| formula | space group | case | method | remark | result | measured |
|---|---|---|---|---|---|---|
| Al2GaAsSb2 | #119 | - | PET-OMAD-S+D3(BJ) (machine-learned potential) | - | cell volume per atom 26 Å³ per atom | - |
| Pd3S4 | #227 | - | HSE | - | electronic DOS in a window of about ±0.4 eV centered on the Fermi energy 0.245 states/eV per atom | - |
| Au2Sb | #194 | Sn replacing Sb, 1 in 8 | PET-OMAD-S (machine-learned potential) | - | ΔE_sub -0.4 eV | - |
| orthorhombic lanthanum titanium trioxide | - | - | BEEF-vdW | - | electronic DOS in a window of about ±0.4 eV centered on the Fermi energy 0.512 states/eV per atom | - |
| HfNbTi2O8 | Cmmm | (100) surface, 9.9 Å film | GGA-PBEsol | - | magnetic moment per atom 0.1 Bohr magnetons per atom | - |
| LiK5SbAs | #160 | - | BEEF-vdW | - | cell volume per atom 37 Å³ per atom | - |
| Mo2Cr | P-3m1 | (0001) surface, 10.6 Å film | DFT-LDA | doubtful: it includes the strain energy of another functional's geometry | specific surface energy 3.5 J m-2 | - |
| CoMnCaBaO5 | #139 | - | N12 | - | calculated energy band gap 0.0 eV | - |
| NbCrN | P4/nmm | (101) surface, 8.3 Å film | r²SCAN | - | electronic DOS in a window of about ±0.2 eV centered on the Fermi energy 0.626 states/eV per atom | - |
| Co3Mn2Ge | #164 | (10-10)-oriented surface, 10.4 Å film | GAM | - | electronic DOS in a window of about ±0.2 eV centered on the Fermi energy 0.862 states/eV per atom; spin polarization near E_F -27.63 %; largest atomic spin magnetic moment 3.871 μ_B | - |
| Al2ZnW | #139 | Ga replacing Al, 1 in 18 | HSE | doubtful: it includes the strain energy of another functional's geometry | ΔE_sub 0.3 eV | - |
| Ti2LaBaO5 | #123 | neutral Ti-on-La antisite defect, 36-atom cell | r2SCAN-L | - | electronic DOS in a window of about ±0.4 eV centered on the Fermi energy 0.418 states/eV per atom | - |
| WSTe | #51 | ultrathin sheet, 2 layers | rVV10 | - | cleaving energy 0.5 J m-2 | - |
| RuB2 (ruthenium diboride) | #59 | (100)-oriented surface, 18.5 Å film | r2SCAN+SOC | - | calculated energy band gap 0.0 eV | bulk RuB2 (orthorhombic layered, puckered boron honeycomb, Pmmn): band gap = 0 eV (metallic, no gap) |
| Hf4S4SeTe3 | #156 | O replacing S (site 2 of 4), 1 in 12 | mBEEF | doubtful: it includes the strain energy of another functional's geometry | ΔE_sub -2.4 eV | - |
| TiTaNbRh | P4mm | (110) surface, 9.0 Å film | DFT-LDA | doubtful: it includes the strain energy of another functional's geometry | specific surface energy 2.6 J m-2 | - |